First-principles data

InGaO3 (space group R3c, #161) by DFT-PBEsol => maximum phonon frequency at Γ (simulation cell) 631.2 cm⁻¹, ΔE_mix vs. R-3c In2O3 and R-3c Ga2O3 21.30 meV atom⁻¹
GaAlO3(11-20) slab (space group R-3, #148), film 4.9 angstroms in thickness by HSE06@PBE => E_vac − E_CBM 4.5 eV
marcasite-type CrSb2, point defect Sn_Sb, site fraction 1/16 by DFT-PBE (remark: not the ground state) => a-axis lattice constant 6.060 Å, lattice parameter b 6.931 Å, lattice parameter c 3.381 Å, average distance from the dopant site to its 4 nearest neighbors 2.811 Å, relative change in volume per atom -0.196 %
Ti3Te4 (space group C2/m, #12) by DFT-PBE => formation enthalpy -0.7 eV/atom
GaAl2N3 (space group P6_3mc, #186), point defect C_N (next to 1 Al and 3 Ga), 16.7% C-doped by DFT-PBE => a-axis lattice constant 3.151 Å, lattice parameter c 15.67 Å, average distance from the dopant site to its 4 nearest neighbors 2.024 Å, relative change in volume per atom 1.951 %
α-GeSe (space group Pnma, #62), two-dimensional crystal, 1-layer by WC => E_vac − E_CBM 3.5 eV [experiment: GeSe (Pnma): electron affinity = 4.27 eV (ionisation energy less the band gap)]
TiMoN2 (space group P6_3/mmc, #194), point defect Mn_Ti, site fraction 1/8 by SevenNet-l3i5 (machine-learned potential) => substitution energy E_sub 2.4 eV
ordered InP0.6As0.4 (space group R3m, #160) by DFT-PBEsol => formation enthalpy -0.2 eV/atom
Zn3S2Se(100) slab (space group Imm2, #44), film 7.6 angstroms in thickness by HSE06@PBE => IP 6.6 eV
AgHF2 (space group R-3m) by DFT-r2SCAN => theoretical largest gap near EF 2.125 eV, theoretical energy gap between occupied and unoccupied states 2.125 eV
CuAu-I Al0.5Ga0.5As by DFT-PBE => VRH shear modulus G 40.18 GPa, modulus of elasticity (Hill average) 99.78 GPa, ΔE_mix vs. F-43m AlAs and F-43m GaAs 3.466 meV atom⁻¹, Poisson's ratio νH in the Hill approximation 0.241, longitudinal sound velocity vl (polycrystalline) 5.219 km s⁻¹, S-wave velocity of the polycrystalline material 3.047 km s⁻¹
daubréelite (FeCr2S4), point defect V_Fe^{0}, supercell of 28 atoms by DFT-PBE => average nearest-neighbor outward relaxation at the defect site 0.025 Å, maximum atomic displacement in the host lattice 0.059 Å
HfTiCSi(100) slab (space group Pmn2_1, #31), film 9.1 angstroms in thickness by DFT-PBEsol => density of states N(E) averaged over approximately EF ± 0.2 eV 0.684 states/eV per atom
BaSrTi2O6 (space group R3m), neutral Ti vacancy (site 1 of 2), 30-atom cell by B3LYP => theoretical largest gap near EF 2.001 eV, theoretical energy gap between occupied and unoccupied states 0.000 eV, total spin moment per cell 4 μB, highest spin magnetic moment among all atomic sites 0.838 μB [experiment: Ba0.5Sr0.5TiO3 (alloy, Pm-3m): optical gap = 3.96 eV (film)]
ZnCd2Hg3S3Te3(010) slab (space group Cm, #8), film 19.5 angstroms in thickness by DFT-HSE06 => theoretical smallest direct gap 0.890 eV
θ-Al2O3(100) slab, film 11.5 angstroms in thickness by revPBE+D3(BJ) => E_vac − E_CBM 2.4 eV [experiment: Al2O3 (phase not stated): electron affinity = 1.92 eV]